DFT-r2SCAN gives RuSn (Pm-3m) a volume of 16.6 Å³ per atom. DFT-HSE06 predicts that AlBP2 (P3m1) has a volume of 15.8 Å³ per atom. MACE-MPA-0 (machine-learned potential) gives TiAu4 (I4/m) (-1.5% [100] uniaxial strain) a volume of 17.4 Å³ per atom. rev-vdW-DF2 predicts that Ge2SeTe (R3m) (+1% biaxial strain in the (0001) plane) has a volume of 27.0 Å³ per atom. r2SCAN+D3(BJ) predicts that SrCaSn2O6 (Imm2) has a volume of 12.8 Å³ per atom. r2SCAN+D3(BJ)-ATM gives hexagonal LiO (P63/mmc) a volume of 7.8 Å³ per atom. When it is measured, the volume is 8.37 Å³/atom (diffraction). PET-MAD-S 1.6 (machine-learned potential) predicts that ordered Cd0.5Hg0.5Te (Pmn2_1) has a volume of 37.4 Å³ per atom. DFT-r2SCAN predicts that TaSb2N3 (P4/mmm) has a volume of 14.3 Å³ per atom. DFT-r2SCAN predicts that CdHgZnSe3 (Imm2) has a volume of 26.9 Å³ per atom. vdW-DF-cx gives MgZnZr6O2 (Fm-3m) a volume of 17.5 Å³ per atom. DFT-PBEsol gives LaO2 (Amm2) a volume of 15.1 Å³ per atom. DFT-PBEsol predicts that BaGeTeO6 (P-6c2) has a volume of 14.6 Å³ per atom. DFT-PBEsol predicts that Cs2SiS3 (C2/m) (-1.5% [010] uniaxial strain) has a volume of 32.1 Å³ per atom. GAM gives Ga4AlAs2Sb3 (Cm) a volume of 28.6 Å³ per atom. DFT-r2SCAN predicts that Zn3IrAu2 (P4/mmm) has a volume of 14.9 Å³ per atom. DFT-r2SCAN gives Cs4Na4Po3Te (I4mm) a volume of 42.7 Å³ per atom. DFT (LDA) predicts that AgHg2GaS4 (I-42m) (+2% biaxial strain in the (001) plane) has a volume of 22.7 Å³ per atom. DFT-HSE06 predicts that ZrIr2Pt (P4/mmm) has a volume of 15.5 Å³ per atom. DFT-r2SCAN gives KCoO2 (P4/nmm) (remark: not the ground state) a volume of 14.3 Å³ per atom. As measured, it has a volume of 14.36 Å³/atom (diffraction). PET-MAD-S 1.6 (machine-learned potential) predicts that ordered AlP0.5Sb0.5 (R3m) has a volume of 24.8 Å³ per atom. DFT-r2SCAN gives NaTe (C2/m) a volume of 30.7 Å³ per atom. SevenNet-0 (machine-learned potential) gives TaAsO (P2_1/c) (remark: doubtful: it relaxed to a cell whose proportions differ from the given one's by over 8%) a volume of 15.8 Å³ per atom. DFT (LDA) gives NbWC (P3m1) a volume of 12.8 Å³ per atom. rVV10 gives Si2Sb2Te3Se3 (P1) a volume of 30.3 Å³ per atom. DFT-HSE06 predicts that L12 TaRh3 (-3.6% [110] uniaxial strain) has a volume of 14.0 Å³ per atom. Experiment gives unstrained TaRh3 (Pm-3m) a volume of 14.38 Å³/atom (diffraction). PET-OMAD-S (machine-learned potential) predicts that antifluorite dimagnesium silicide (+1.2% [001] uniaxial strain) has a volume of 21.2 Å³ per atom. In experiments on unstrained Mg2Si (Fm-3m), the volume is 21.22 Å³/atom (diffraction). OFR2 predicts that BaCa2LaNi (P4/mmm) has a volume of 36.0 Å³ per atom. DFT-PBEsol predicts that LiPtAl2 (Fm-3m) has a volume of 13.8 Å³ per atom. As measured, LiPtAl2 (Fm-3m) has a volume of 13.44 Å³/atom (diffraction). DFT-PBEsol gives Pt4Mg3In5 (P-43m) a volume of 21.0 Å³ per atom. r2SCAN+rVV10 predicts that Ga2SbBi (P-4m2) has a volume of 30.1 Å³ per atom. DFT-PBEsol gives InGaAl2SbAs3 (Cm) a volume of 20.5 Å³ per atom. PET-MAD-S 1.6+D3(BJ) (machine-learned potential) gives ordered Rb0.5K0.5O (C2/c) a volume of 20.0 Å³ per atom.